Calculated properties

- CsYZnSe3 (Cmcm): a calculation of effective masses (r2SCAN on HSE06's structure, without spin-orbit coupling) smallest principal effective mass of holes 0.30 mₑ, maximum eigenvalue of the hole effective-mass tensor 6.59 mₑ, VB1–VB2 splitting at the VBM 0.10 eV, smallest vertical gap to the next band up among states near the conduction band edge 0.25 eV, smallest separation ΔE_min to the next band for near-edge hole states 0.04 eV
- Cs2MnSnCl6 (P4/mbm): r2SCAN+rVV10 smallest principal effective mass of holes 0.23 mₑ, hole density-of-states effective mass 0.86 mₑ, VB1–VB2 splitting at the VBM 0.01 eV, smallest separation ΔE_min to the next band for near-edge hole states 0.00 eV, splitting between the spin-up and spin-down valence band maxima 0.00 eV
- Ca3Sb2 (P-3m1): DFT-r2SCAN smallest principal effective mass of holes 0.21 mₑ, maximum eigenvalue of the hole effective-mass tensor 1.23 mₑ, hole density-of-states effective mass 0.65 mₑ, VB1–VB2 splitting at the VBM 0.87 eV, smallest separation ΔE_min to the next band for near-edge hole states 0.76 eV, splitting between the spin-up and spin-down valence band maxima 0.00 eV
- HfSrBaGeO6 (F-43m): a calculation of effective masses (r2SCAN on HSE06's structure, without spin-orbit coupling) smallest principal effective mass of holes 1.95 mₑ, maximum eigenvalue of the hole effective-mass tensor 1.95 mₑ, VB1–VB2 splitting at the VBM 0.00 eV, smallest vertical gap to the next band up among states near the conduction band edge 0.56 eV, smallest separation ΔE_min to the next band for near-edge hole states 0.00 eV
- AlGeSe (R-3m): a calculation of effective masses (r2SCAN on HSE06+D3's structure, without spin-orbit coupling) smallest principal effective mass of holes 0.27 mₑ, VB1–VB2 splitting at the VBM 0.00 eV, smallest vertical gap to the next band up among states near the conduction band edge 0.26 eV, smallest separation ΔE_min to the next band for near-edge hole states 0.00 eV
- AlSr2SbO6 (P4/mmm): a calculation of effective masses (r2SCAN on HSE06's structure, without spin-orbit coupling) smallest principal effective mass of holes 1.47 mₑ, maximum eigenvalue of the hole effective-mass tensor 3.65 mₑ, VB1–VB2 splitting at the VBM 0.00 eV, smallest vertical gap to the next band up among states near the conduction band edge 2.97 eV, smallest separation ΔE_min to the next band for near-edge hole states 0.00 eV
- HfSe3 (P21/m): r2SCAN+rVV10 smallest principal effective mass of holes 0.30 mₑ, maximum eigenvalue of the hole effective-mass tensor 3.41 mₑ, hole density-of-states effective mass 1.75 mₑ, VB1–VB2 splitting at the VBM 0.30 eV, smallest separation ΔE_min to the next band for near-edge hole states 0.00 eV, splitting between the spin-up and spin-down valence band maxima 0.00 eV; vs experiment: hole mass 1.17 m_e (along a, nano-ARPES)
- Ga2Ag2Se3S (C2): a calculation of effective masses (r2SCAN on HSE06's structure, without spin-orbit coupling) smallest principal effective mass of holes 0.36 mₑ, maximum eigenvalue of the hole effective-mass tensor 1.34 mₑ, VB1–VB2 splitting at the VBM 0.24 eV, smallest vertical gap to the next band up among states near the conduction band edge 1.83 eV, smallest separation ΔE_min to the next band for near-edge hole states 0.17 eV, average effective mass of the heavier carrier (r2SCAN) 0.66 mₑ
- spinel Sc2MgSe4: a calculation of effective masses (r2SCAN on HSE06's structure, without spin-orbit coupling) smallest principal effective mass of holes 0.85 mₑ, maximum eigenvalue of the hole effective-mass tensor 0.85 mₑ, VB1–VB2 splitting at the VBM 0.00 eV, smallest vertical gap to the next band up among states near the conduction band edge 0.19 eV, smallest separation ΔE_min to the next band for near-edge hole states 0.00 eV, average effective mass of the heavier carrier (r2SCAN) 0.85 mₑ
- Mg3NaSiAs (P4/nmm): a calculation of effective masses (r2SCAN on HSE06's structure, without spin-orbit coupling) smallest principal effective mass of holes 0.35 mₑ, maximum eigenvalue of the hole effective-mass tensor 4.88 mₑ, VB1–VB2 splitting at the VBM 0.00 eV, smallest vertical gap to the next band up among states near the conduction band edge 0.39 eV, smallest separation ΔE_min to the next band for near-edge hole states 0.00 eV, magnitude of the exchange splitting of the conduction band edge 0.00 eV
- GaTeCl (Pnnm): a calculation of effective masses (r2SCAN on HSE06+D3's structure, without spin-orbit coupling) smallest principal effective mass of holes 0.21 mₑ, maximum eigenvalue of the hole effective-mass tensor 2.35 mₑ, VB1–VB2 splitting at the VBM 0.17 eV, smallest vertical gap to the next band up among states near the conduction band edge 0.00 eV, smallest separation ΔE_min to the next band for near-edge hole states 0.00 eV
- ZnGeTeO6 (P312): a calculation of effective masses (r2SCAN on HSE06's structure, without spin-orbit coupling) smallest principal effective mass of holes 1.61 mₑ, maximum eigenvalue of the hole effective-mass tensor 14.68 mₑ, VB1–VB2 splitting at the VBM 0.39 eV, smallest vertical gap to the next band up among states near the conduction band edge 3.81 eV, smallest separation ΔE_min to the next band for near-edge hole states 0.10 eV
- CdS (P63/mmc): a calculation of effective masses (r2SCAN on HSE06+D3's structure, without spin-orbit coupling) smallest principal effective mass of holes 0.25 mₑ, maximum eigenvalue of the hole effective-mass tensor 2.04 mₑ, VB1–VB2 splitting at the VBM 0.00 eV, smallest vertical gap to the next band up among states near the conduction band edge 0.21 eV, smallest separation ΔE_min to the next band for near-edge hole states 0.00 eV; vs experiment: CdS (phase not stated): hole mass 0.8 m_e (weighted average)
- TiZn2O4 (Imma): a calculation of effective masses (r2SCAN on HSE06's structure, without spin-orbit coupling) smallest principal effective mass of holes 0.95 mₑ, maximum eigenvalue of the hole effective-mass tensor 4.60 mₑ, VB1–VB2 splitting at the VBM 0.17 eV, smallest vertical gap to the next band up among states near the conduction band edge 0.71 eV, smallest separation ΔE_min to the next band for near-edge hole states 0.11 eV
- thortveitite-type Mg2As2O7 (C2/m): a calculation of effective masses (r2SCAN on HSE06's structure, without spin-orbit coupling) smallest principal effective mass of holes 1.18 mₑ, maximum eigenvalue of the hole effective-mass tensor 4.56 mₑ, VB1–VB2 splitting at the VBM 0.39 eV, smallest vertical gap to the next band up among states near the conduction band edge 3.43 eV, smallest separation ΔE_min to the next band for near-edge hole states 0.10 eV
- LaTlO2 (R-3m): a calculation of effective masses (r2SCAN on HSE06's structure, without spin-orbit coupling) smallest principal effective mass of holes 0.74 mₑ, maximum eigenvalue of the hole effective-mass tensor 0.84 mₑ, VB1–VB2 splitting at the VBM 0.62 eV, smallest vertical gap to the next band up among states near the conduction band edge 2.38 eV, smallest separation ΔE_min to the next band for near-edge hole states 0.54 eV
- spinel Al2HgSe4: a calculation of effective masses (r2SCAN on HSE06's structure, without spin-orbit coupling) smallest principal effective mass of holes 0.56 mₑ, maximum eigenvalue of the hole effective-mass tensor 0.56 mₑ, VB1–VB2 splitting at the VBM 0.45 eV, smallest vertical gap to the next band up among states near the conduction band edge 0.36 eV, smallest separation ΔE_min to the next band for near-edge hole states 0.00 eV, average effective mass of the heavier carrier (r2SCAN) 0.56 mₑ
- double perovskite TaScBa2O6: a calculation of effective masses (r2SCAN on HSE06's structure, without spin-orbit coupling) smallest principal effective mass of holes 2.09 mₑ, maximum eigenvalue of the hole effective-mass tensor 2.09 mₑ, VB1–VB2 splitting at the VBM 0.00 eV, smallest vertical gap to the next band up among states near the conduction band edge 0.00 eV, smallest separation ΔE_min to the next band for near-edge hole states 0.00 eV
- LiSnCN3 (R3m): DFT-r2SCAN smallest principal effective mass of holes 1.01 mₑ, maximum eigenvalue of the hole effective-mass tensor 3.04 mₑ, hole density-of-states effective mass 6.18 mₑ, VB1–VB2 splitting at the VBM 0.48 eV, smallest separation ΔE_min to the next band for near-edge hole states 0.00 eV, splitting between the spin-up and spin-down valence band maxima 0.00 eV
- NbCu3Se2S2 (Cmm2): a calculation of effective masses (r2SCAN on HSE06's structure, without spin-orbit coupling) smallest principal effective mass of holes 0.91 mₑ, maximum eigenvalue of the hole effective-mass tensor 0.98 mₑ, VB1–VB2 splitting at the VBM 0.02 eV, smallest vertical gap to the next band up among states near the conduction band edge 0.51 eV, smallest separation ΔE_min to the next band for near-edge hole states 0.00 eV, magnitude of the exchange splitting of the conduction band edge 0.00 eV
- SrBa2TeO6 (R-3): a calculation of effective masses (r2SCAN on HSE06's structure, without spin-orbit coupling) smallest principal effective mass of holes 3.97 mₑ, maximum eigenvalue of the hole effective-mass tensor 4.44 mₑ, VB1–VB2 splitting at the VBM 0.64 eV, smallest vertical gap to the next band up among states near the conduction band edge 1.25 eV, smallest separation ΔE_min to the next band for near-edge hole states 0.07 eV
- double perovskite AgCs2AsCl6: a calculation of effective masses (r2SCAN on HSE06+D3's structure, without spin-orbit coupling) smallest principal effective mass of holes 0.43 mₑ, maximum eigenvalue of the hole effective-mass tensor 0.43 mₑ, VB1–VB2 splitting at the VBM 1.13 eV, smallest vertical gap to the next band up among states near the conduction band edge 2.12 eV, smallest separation ΔE_min to the next band for near-edge hole states 1.03 eV
- ZnO: a calculation of effective masses (r2SCAN on HSE06's structure, without spin-orbit coupling) smallest principal effective mass of holes 1.65 mₑ, maximum eigenvalue of the hole effective-mass tensor 2.69 mₑ, VB1–VB2 splitting at the VBM 0.00 eV, smallest vertical gap to the next band up among states near the conduction band edge 4.47 eV, smallest separation ΔE_min to the next band for near-edge hole states 0.00 eV; vs experiment: hole mass 0.59 m_e (wurtzite, single value)
- Ge2SeS (Pmc21): a calculation of effective masses (r2SCAN on HSE06's structure, without spin-orbit coupling) smallest principal effective mass of holes 0.84 mₑ, maximum eigenvalue of the hole effective-mass tensor 1.25 mₑ, VB1–VB2 splitting at the VBM 0.66 eV, smallest vertical gap to the next band up among states near the conduction band edge 0.10 eV, smallest separation ΔE_min to the next band for near-edge hole states 0.24 eV, magnitude of the exchange splitting of the conduction band edge 0.00 eV
- Pb2MgTeO6 (Fm-3m): a calculation of effective masses (r2SCAN on HSE06's structure, without spin-orbit coupling) smallest principal effective mass of holes 1.03 mₑ, maximum eigenvalue of the hole effective-mass tensor 1.03 mₑ, VB1–VB2 splitting at the VBM 0.06 eV, smallest vertical gap to the next band up among states near the conduction band edge 1.85 eV, smallest separation ΔE_min to the next band for near-edge hole states 0.00 eV
- MnLiBr3 (R-3): r2SCAN+U smallest principal effective mass of holes 2.89 mₑ, VB1–VB2 splitting at the VBM 0.27 eV
- LiHgSeBr (Pmm2): a calculation of effective masses (r2SCAN on HSE06's structure, without spin-orbit coupling) smallest principal effective mass of holes 0.14 mₑ, VB1–VB2 splitting at the VBM 0.62 eV, smallest vertical gap to the next band up among states near the conduction band edge 1.47 eV, smallest separation ΔE_min to the next band for near-edge hole states 0.54 eV, average effective mass of the heavier carrier (r2SCAN) 0.36 mₑ
- Cu2HgSiS4 (Pmn21): a calculation of effective masses (r2SCAN on HSE06's structure, without spin-orbit coupling) smallest principal effective mass of holes 0.60 mₑ, maximum eigenvalue of the hole effective-mass tensor 2.72 mₑ, VB1–VB2 splitting at the VBM 0.11 eV, smallest vertical gap to the next band up among states near the conduction band edge 0.51 eV, smallest separation ΔE_min to the next band for near-edge hole states 0.06 eV, magnitude of the exchange splitting of the conduction band edge 0.00 eV
- Ga2ZnGeO6 (R3): a calculation of effective masses (r2SCAN on HSE06's structure, without spin-orbit coupling) smallest principal effective mass of holes 2.73 mₑ, maximum eigenvalue of the hole effective-mass tensor 4.53 mₑ, VB1–VB2 splitting at the VBM 0.12 eV, smallest vertical gap to the next band up among states near the conduction band edge 3.84 eV, smallest separation ΔE_min to the next band for near-edge hole states 0.00 eV
- SrGeTeO6 (P312): a calculation of effective masses (r2SCAN on HSE06's structure, without spin-orbit coupling) smallest principal effective mass of holes 6.21 mₑ, maximum eigenvalue of the hole effective-mass tensor 9.63 mₑ, VB1–VB2 splitting at the VBM 0.29 eV, smallest vertical gap to the next band up among states near the conduction band edge 2.82 eV, smallest separation ΔE_min to the next band for near-edge hole states 0.04 eV
- SnGaZnP3 (C2221): a calculation of effective masses (r2SCAN on HSE06's structure, without spin-orbit coupling) smallest principal effective mass of holes 0.41 mₑ, maximum eigenvalue of the hole effective-mass tensor 0.43 mₑ, VB1–VB2 splitting at the VBM 0.01 eV, smallest vertical gap to the next band up among states near the conduction band edge 0.04 eV, smallest separation ΔE_min to the next band for near-edge hole states 0.00 eV, average effective mass of the heavier carrier (r2SCAN) 0.42 mₑ
- LaNaGe2Se4 (Cm): DFT-r2SCAN smallest principal effective mass of holes 0.33 mₑ, maximum eigenvalue of the hole effective-mass tensor 3.30 mₑ, hole density-of-states effective mass 1.26 mₑ, VB1–VB2 splitting at the VBM 0.58 eV, smallest separation ΔE_min to the next band for near-edge hole states 0.24 eV, splitting between the spin-up and spin-down valence band maxima 0.00 eV